{"compound": "tetragonal Sr3Tl", "space_group": "P4/mmm, no. 123", "system": "constrained to the Sr3Al lattice", "method": "vdW-DF3-opt2", "theoretical electronic band gap [eV]": 0.00}
{"compound": "orthorhombic CaN2Zr", "space_group": "Imma, no. 74", "method": "r2SCAN", "cell volume per atom [Å3/atom]": 13.1}
{"compound": "rhombohedral Li2O6SiW", "space_group": "R3, no. 146", "method": "PBEsol", "shear modulus (VRH average) [GPa]": 48.68, "VRH-averaged elastic modulus E [GPa]": 126.2, "C11 [GPa]": 283.4, "C12 [GPa]": 125.1, "C13 [GPa]": 22.43}
{"compound": "triclinic C6H10N22O4", "space_group": "P-1, no. 2", "system": "pressure: 1.5 GPa", "method": "PET-OMAD-S+D3(BJ) (machine-learned potential)", "remark": "without LO-TO splitting", "maximum zone-center phonon frequency (no LO-TO splitting) [1/cm]": 3421, "measured": "C6H10N22O4 (P-1) at ambient pressure: highest zone-centre phonon = 3417 cm⁻¹ (infrared)"}
{"compound": "Sc3Cu4", "space_group": "I4/mmm", "method": "SevenNet-0 (machine-learned potential)", "heat of formation [eV per atom]": -0.23}
{"compound": "CuNi3Sn3", "space_group": "Cm", "method": "PET-OMat-S (machine-learned potential)", "shear modulus (VRH average) [GPa]": 33.09, "VRH-averaged elastic modulus E [GPa]": 89.53, "isotropic Poisson ratio (VRH)": 0.353, "longitudinal sound speed in the polycrystalline material [km s⁻¹]": 4.190, "polycrystalline shear wave velocity [km s⁻¹]": 1.998, "θD from elastic constants [K]": 259.9}
{"compound": "tetragonal AgGe2Zr", "space_group": "P4/nmm, no. 129", "method": "PET-MAD-S 1.6 (machine-learned potential)", "heat of formation [eV per atom]": -0.40}
{"compound": "WPd3Cu2", "space_group": "P4/mmm", "system": "+2% biaxial strain in the (001) plane, other dimensions held", "method": "PBEsol", "theoretical electronic band gap [eV]": 0.00}
{"compound": "Bi3InS2Te4", "space_group": "R3m", "method": "PET-OMat-S+D3(BJ) (machine-learned potential)", "K0 [GPa]": 42}
{"compound": "trigonal Cu2Ni7", "space_group": "P-31m, no. 162", "system": "pressure: 4 GPa", "method": "HSE06", "remark": "doubtful: the cells may be in different spin or electronic states, so their differences needn't come from the stated change", "magnetization M [μB/atom]": 0.61}
{"compound": "trigonal Pt2Se6V", "space_group": "P-3m1, no. 164", "method": "rev-vdW-DF2", "DOS near EF (about ±0.2 eV) [states/eV per atom]": 0.405, "spin polarization near EF [%]": 67.81, "largest single-site spin moment (m_max) [Bohr magnetons]": 1.461}
{"compound": "hexagonal C2HfZr", "space_group": "P6_3/mmc, no. 194", "method": "SOGGA", "DOS near EF (about ±0.4 eV) [states/eV per atom]": 0.178}